Simulation summary

formula	space group	system	method	remark	result	measured
SrLaZnRuO₆	Pc	-	HSE06	-	calculated bandgap 2.77 eV	-
In₃AlP₄	P4̄3m	-	G0W0 from HSE06	-	lowest direct HSE06+G0W0 bandgap 2.31 eV; E_g^dir − E_g (HSE06+G0W0) 0.00 eV	In3AlP4 (alloy, P63mc): band gap 2.05 eV (nanostructure, 300 K, cathodoluminescence)
Na₄B₂O₅	C2/c	-	r2SCAN	-	ρ 2.61 g cm⁻³; energy relative to competing phases -14 meV/atom; cohesive energy per atom 5.07 eV/atom	-
CaV₂O₄	Fddd	-	r2SCAN+U	-	ρ 4.07 g cm⁻³; energy relative to competing phases 77 meV/atom	-
ZrV₃O₉	Cc	-	PBEsol+DMFT at 600 K	-	spectral weight on magnetic ions normalised to the total at the poorer edge of the DMFT energy gap, assigned 0 if there is no gap or a broad band sets it 38 %	-
CoIrO₄	Cmmm	-	r2SCAN	-	formation energy per atom -1.06 eV/atom	-
Bi₂Sn₂S₅ (0001)	P3̄m1	-	r2SCAN+rVV10	-	ionisation energy 5.83 eV	-
Zr₉Mo₄O₃	P6₃/mmc	-	r2SCAN	-	bulk modulus B_0 165 GPa	-
V₄Si₄O₁₃	P1̄	-	r2SCAN+U+rVV10	-	bulk modulus B_0 129 GPa	-
Bi₂CoMnO₆	C2/c	-	r2SCAN+U	-	max. atomic moment 2.75 μB; net magnetization 0.59 T; E(lowest non-FM order) − E(FM) 7 meV per magnetic atom	-
Be2PN3	Cmc21	-	derived from the RPA on the volume (on r2SCAN's orbitals)	-	density calculated in the random-phase approximation 3.224 g cm⁻³	-
CaCr₃O(PO₄)₃	P2₁/m	-	HSE06	the magnetic order is undecided	net magnetic moment μ 0.00 μB/atom	-
Mg3Cu3Ga8	Immm	-	r2SCAN	-	modulus of rigidity (G) 37 GPa; Young modulus 95 GPa	-
Al₅As₃Se₃	Pmm2	-	HSE06	-	calculated bandgap 2.03 eV	-
ThB₂C₂	P4/mbm	-	r2SCAN	-	volume 11.1 A^3/atom	-
Al2SiTe	I-42d	(211) surface	r2SCAN+rVV10	-	surface energy per unit area 0.89 J/m^2	-
MnFe3O5	Cmcm	-	r2SCAN+U	the magnetic order is undecided	max. atomic moment 4.15 μB; net magnetization 0.00 T; E(lowest non-FM order) − E(FM) -111 meV per magnetic atom	-
PrPd2P2	I4/mmm	-	r2SCAN	4f moments left out	net magnetic moment μ 0.00 μB/atom	saturation moment per atom 0.42 μB (ThCr2Si2-type tetragonal, single crystal, 2 K, SQUID magnetization)
Ta2CoB2	P4/mbm	(301) surface	r2SCAN	-	surface energy per unit area 3.34 J/m^2	-
MoSi2-type FeAl₂ (001)	I4/mmm	-	r2SCAN	-	work function 3.32 eV	-
CdInSbTe	Pmn2₁	-	r2SCAN+rVV10	-	modulus of rigidity (G) 17 GPa; Young modulus 46 GPa	-
LiNiP₃O₉	R3	-	r2SCAN+U	-	calculated bandgap 5.02 eV	-
ZrTiW₄	F4̄3m	-	r2SCAN	-	formation energy per atom -0.04 eV/atom	-
Th3As2N2	C2/m	-	r2SCAN	-	modulus of rigidity (G) 47 GPa; Young modulus 122 GPa	-
In2GeS	I-42d	(102) surface	r2SCAN+rVV10	-	surface energy per unit area 0.67 J/m^2	-
lithium monoarsenide	P2₁/c	-	AFQMC on cohesion (with the RPA's size correction)	-	E_coh (AFQMC) 2.854 eV/atom; relative correlation contribution to the cohesive energy 53 %	-
Ba₂H₃I	P3̄m1	-	r2SCAN	-	modulus of rigidity (G) 17 GPa; Young modulus 42 GPa	-
antifluorite sodium selenide (111)	Fm3̄m	-	r2SCAN+rVV10	-	ionisation energy 4.24 eV	-
Ti2NiB2	Cmmm	-	r2SCAN	-	volume 10.5 A^3/atom	-
Mn₃Co₄Al (114)	I4/mmm	-	r2SCAN	-	surface energy per unit area 2.40 J/m^2	-
Rh₈Pd	I4/mmm	-	r2SCAN	-	ρ 12.38 g cm⁻³; energy relative to competing phases 35 meV/atom; cohesive energy per atom 5.26 eV/atom; N(E_F) 1.40 per eV per atom	-
CeZrF₇	P2₁	-	HSE06	-	calculated smallest direct gap 4.39 eV	-